Simulation summary

DFT-r2SCAN run on YP (space group Fm-3m) finished: atomic volume = 22.9 Å³/atom [measured: volume = 22.57 Å³/atom (diffraction)]
DFT-PBE run on simple cubic Bi finished: atomic volume = 35.1 Å³/atom [measured: Bi (R-3m): volume = 35.39 Å³/atom (diffraction)]
DFT-r2SCAN run on pyrochlore La2Ti2O7 (space group Fd-3m) finished: lattice parameter a = 10.43 Å, volumetric mass density = 5.685 g cm⁻³, average nearest-neighbor distance = 2.065 Å, shortest La nearest-neighbour distance = 2.258 Å, maximum first-shell bond length around lanthanum = 2.258 Å [measured: La2Ti2O7 (monoclinic layered perovskite, P21): density = 5.78 g/cm³ (theoretical density from unit cell)]
MACE-MPA-0 (machine-learned potential) run on rock-salt HfC (space group Fm-3m), -2% uniaxial strain along [001] finished: lowest Γ-point phonon frequency excluding acoustic modes (imaginary reported as negative) = 377.5 cm^-1